DFT results

We ran HSE06@PBE on ordered Cs0.5Rb0.5F (R-3m, #166) and found that its calculated minimum direct band gap is 7.594 eV.
When YScCl6 (R3, #146) is calculated with rVV10, the calculated minimum direct band gap is 4.012 eV.
In the lab, MgZn2O3 (alloy, P63mc) shows a band gap of 3.99 eV (film, optical transmission). When MgZn2O3 (P3m1, #156) (under 16 GPa pressure) is calculated with DFT-PBE, the calculated minimum direct band gap is 1.579 eV.
We ran GW (G0W0 from PBE) on MgZnPI (P3m1) and found that its calculated minimum direct band gap is 1.955 eV.
When Hf2ZrGeO8 (P-4m2, #115) is calculated with DFT-HSE06, the calculated minimum direct band gap is 2.315 eV.
We ran HSEsol on Ca2ZnH6 (I4/mmm, #139) and found that its calculated minimum direct band gap is 3.111 eV.
When SnSe2O6 (Pa-3, #205) (uniaxial strain ∥ [001]: +1.5%) is calculated with HSE06@PBE, the calculated minimum direct band gap is 4.707 eV.
We ran HSE06@PBE on a freestanding sheet of antimony(III) selenide (Sb2Se3) and found that its calculated minimum direct band gap is 1.306 eV.
In experiments on unstrained SiO2 (P42/mnm), the optical gap is 8.75 eV (single crystal, 290 K, optical absorption threshold). When α-quartz silicon dioxide ((0001) biaxial strain, ε∥ = -3%, ε⊥ = 0) is calculated with HSE06@PBE, the calculated minimum direct band gap is 8.120 eV.
When K2PtSeS (Pmmm, #47) is calculated with GW (G0W0 from PBE), the calculated minimum direct band gap is 3.079 eV.
We ran r2SCAN+D3(BJ) on aluminum trichloride (AlCl3) (C2/m, #12) ((001) in-plane biaxial strain of +0.75%) and found that its calculated minimum direct band gap is 5.896 eV.
When α-SnCN2H5I3 (Amm2, #38) (+3% strain along the [010] axis, no transverse cell relaxation) is calculated with HSE06@PBE, the calculated minimum direct band gap is 1.315 eV.
When GeSi2O6 (C222, #21) ((100) in-plane biaxial strain of +2%) is calculated with HSE06@PBE, the calculated minimum direct band gap is 6.383 eV.
Experimentally, unstrained C (Fd-3m) has a smallest direct gap of 7.3 eV (ultraviolet reflectance with Kramers-Kronig analysis). When cubic diamond (carbon) ((001) biaxial strain, ε∥ = -3%, ε⊥ = 0) is calculated with GW (G0W0 from PBE), the calculated minimum direct band gap is 7.369 eV.
We ran GW (G0W0 from PBEsol) on B1 magnesium sulphide and found that its calculated minimum direct band gap is 5.194 eV.
Measurements on BaMgF4 (Cmc21) find an optical gap of 9.5 eV (absorption onset from transmission and excitation spectra). When barium magnesium tetrafluoride (BaMgF4) (P4/mmm, #123) is calculated with GW (G0W0 from PBE), the calculated minimum direct band gap is 8.513 eV.
As measured, BP (F-43m) has a smallest direct gap of 4.25 eV (film, photo- and electroreflectance). When BP (F-43m) (on the lattice of BAs) is calculated with DFT-HSE06, the calculated minimum direct band gap is 4.169 eV.
When zinc pyroarsenate (Zn2As2O7) (C2/m, #12) ((010) in-plane biaxial strain of +2.4%) is calculated with HSE06@PBE, the calculated minimum direct band gap is 3.854 eV.
We ran DFT-PBEsol on Zn3In2Si3N8 (Pm, #6) (-1.5% strain along the [100] axis, no transverse cell relaxation) and found that its calculated minimum direct band gap is 0.695 eV.
When ordered MgS0.5Se0.5 (R3m, #160) is calculated with DFT-HSE06, the calculated minimum direct band gap is 3.748 eV.
We ran TASK on Na3BrI2 (P-3m1, #164) ((0001) in-plane biaxial strain of +3%) and found that its calculated minimum direct band gap is 6.610 eV.
We ran HSE06@PBE on La4ZrSi2O12 (R-3, #148) ((0001) in-plane biaxial strain of -2.4%) and found that its calculated minimum direct band gap is 6.121 eV.
We ran DFT-PBE on In3GaAl2N6 (P3m1) (-0.8% uniaxial strain along [11-20]) and found that its calculated minimum direct band gap is 0.316 eV.
When Pb2BiNbO6 (Pmm2) is calculated with r2SCAN+rVV10, the calculated minimum direct band gap is 1.882 eV.
When a freestanding sheet of ordered InSe0.5S0.5 is calculated with PBE0@PBE, the calculated minimum direct band gap is 2.963 eV.
When Y2ScInN4 (R3m, #160) ((0001) in-plane biaxial strain of -4.5%) is calculated with HSEsol, the calculated minimum direct band gap is 2.041 eV.
Measurements on MnSeO4 (α, NiSO4 type, Cmcm) find an ordered moment of 4.76 μB (for Mn, 5 K, neutron diffraction). We ran r2SCAN0 on manganese(II) selenate (MnSeO4) (Cmcm, #63) (AFM, alternating (001) planes) and found that its calculated minimum direct band gap is 4.190 eV and its maximum atom-resolved spin moment is 4.588 Bohr magnetons.
Experimentally, unstrained GeS0.5Se0.5 (alloy, Pnma) has a smallest direct gap of 1.38 eV (polarised absorption and photoreflectance). We ran PBE0@PBE on ordered GeS0.5Se0.5 (Pmc21, #26) ((001) in-plane biaxial strain of -1.5%) and found that its calculated minimum direct band gap is 2.066 eV.
When GeSi2N4 (Pm, #6) ((001) in-plane biaxial strain of -1%) is calculated with HSE06@PBE, the calculated minimum direct band gap is 5.029 eV.
We ran HSE06@PBE on ordered Sn0.25Si0.75C (P-43m, #215) (uniaxial strain ∥ [111]: -1.2%) and found that its calculated minimum direct band gap is 2.491 eV.
We ran DFT-HSE06 on ScGa2AlN4 (P3m1, #156) (under 16 GPa pressure) and found that its calculated minimum direct band gap is 4.173 eV.
When ScCu2InO4 (P-3m1) is calculated with r2SCAN0, the calculated minimum direct band gap is 4.170 eV.